First-principles data

We ran r2SCAN and r2SCAN+rVV10 on Th3P4-type Th3Sb4 and found that its electronic permittivity is 26.5, its ionic permittivity is 9.59, its refractive index is 5.14, its birefringence is 0.000, its reflectance below the gap is 0.455 and its electronic polarisability is 44.7 Å³ per formula unit. When yttrium gold telluride (YAuTe2) in Ima2, No. 46 is calculated with r2SCAN and r2SCAN+rVV10, the electronic permittivity is 23.1, the ionic permittivity is 5.66, the refractive index is 4.81, the birefringence is 1.923, the reflectance below the gap is 0.430 and the electronic polarisability is 23.1 Å³ per formula unit. When NaBe4SbO7 in P63mc, No. 186 is calculated with hybrid DFT (HSE06), the electronic permittivity is 3.07, the refractive index is 1.75, the birefringence is 0.003, the reflectance below the gap is 0.075 and the electronic polarisability is 11.0 Å³ per formula unit. In the lab, it shows a refractive index of 1.77 (at 589 nm, along c). We ran hybrid DFT (HSE06) on monoclinic indium monoselenide in C2/m, No. 12 and found that its electronic permittivity is 9.49, its refractive index is 3.08, its birefringence is 0.653, its reflectance below the gap is 0.260 and its electronic polarisability is 9.40 Å³ per formula unit. In the lab, InSe (layered, R3m) shows an electronic permittivity of 7 (along c, reflectivity). When cesium tetraiodozincate in Pnma, No. 62 is calculated with hybrid DFT (HSE06), the electronic permittivity is 3.25, the refractive index is 1.80, the birefringence is 0.025, the reflectance below the gap is 0.082 and the electronic polarisability is 32.4 Å³ per formula unit. When Sr2ZnAsN in P21/m, No. 11 is calculated with hybrid DFT (HSE06), the electronic permittivity is 7.13, the refractive index is 2.67, the birefringence is 0.424, the reflectance below the gap is 0.207 and the electronic polarisability is 18.1 Å³ per formula unit. We ran hybrid DFT (HSE06) on indium aluminum phosphide (InAl3P4) in P-43m, No. 215 and found that its electronic permittivity is 7.67, its refractive index is 2.77, its birefringence is 0.000, its reflectance below the gap is 0.220 and its electronic polarisability is 28.6 Å³ per formula unit. When KNaCuSi4O10 in P-1, No. 2 is calculated with hybrid DFT (HSE06), the electronic permittivity is 2.44, the refractive index is 1.56, the birefringence is 0.051, the reflectance below the gap is 0.048 and the electronic polarisability is 17.7 Å³ per formula unit. Experimentally, it has a refractive index of 1.574 (litidionite, triclinic, at 589 nm, single value).